KTh3As4 (space group R-3m) by r2SCAN -> mean atomic volume 29.8 A^3/atom
cubic LiMgPtIn (space group F-43m) by r2SCAN+rVV10 -> mean atomic volume 16.6 A^3/atom
orthorhombic BaPd2 (space group Imma) by r2SCAN+rVV10 -> mean atomic volume 23.6 A^3/atom
tetragonal AcZnSi (space group I41md) by r2SCAN -> mean atomic volume 24.5 A^3/atom
trigonal CsCu3O2 (space group P-3m1) by r2SCAN+rVV10 -> mean atomic volume 20.1 A^3/atom [expt.: volume 21.65 Å³/atom (diffraction)]
Ca5Sb3 (space group P63/mcm) by PBE -> mean atomic volume 31.1 A^3/atom [expt.: volume 31.02 Å³/atom (diffraction)]
rhombohedral Sr2LaN2 (space group R-3m) by r2SCAN+rVV10 -> mean atomic volume 24.8 A^3/atom
monoclinic RbNbB2O6 (space group Cm) by r2SCAN -> mean atomic volume 15.5 A^3/atom [expt.: RbNbB2O6 (Pc): volume 13.71 Å³/atom (diffraction)]
trigonal TaSeS (space group P3m1) by rev-vdW-DF2 -> mean atomic volume 20.7 A^3/atom
tetragonal Pt5Si2 (space group I4/mmm) by r2SCAN -> mean atomic volume 15.4 A^3/atom
TiNiGe half-Heusler by r2SCAN -> mean atomic volume 14.8 A^3/atom
monoclinic Eu2O2(CO3) (space group C2) by r2SCAN -> mean atomic volume 13.0 A^3/atom
MgCuSn (space group P4/nmm) by r2SCAN -> mean atomic volume 19.3 A^3/atom [expt.: MgCuSn (F-43m): volume 20.09 Å³/atom (diffraction)]
monoclinic TlAlI4 (space group P21/m) by r2SCAN+rVV10 -> mean atomic volume 41.5 A^3/atom
rhombohedral Na2MnTeO6 (space group R3) by r2SCAN+U -> mean atomic volume 12.0 A^3/atom
ilmenite-type sodium bismuthate(V) by r2SCAN -> mean atomic volume 14.3 A^3/atom [expt.: volume 14.31 Å³/atom (diffraction)]
BaAg4S3 (space group Cmcm) by r2SCAN+rVV10 -> mean atomic volume 21.7 A^3/atom
Pb2PdF6 (space group C2/m) by r2SCAN -> mean atomic volume 16.6 A^3/atom
W4MoC5 (space group C2) by r2SCAN -> mean atomic volume 10.4 A^3/atom
K2HfTeO6 (space group Fm-3m) by r2SCAN+rVV10 -> mean atomic volume 12.7 A^3/atom
tetragonal Mn2Co2NiSb2 (space group P-4m2) by r2SCAN -> mean atomic volume 15.0 A^3/atom
orthorhombic Mg3Pd2Pt (space group Cmmm) by r2SCAN -> mean atomic volume 15.6 A^3/atom
Dy-123 (Ba2DyCu3O6) by r2SCAN -> mean atomic volume 14.7 A^3/atom
tetragonal ReRh2Pt (space group P4mm) by r2SCAN -> mean atomic volume 14.3 A^3/atom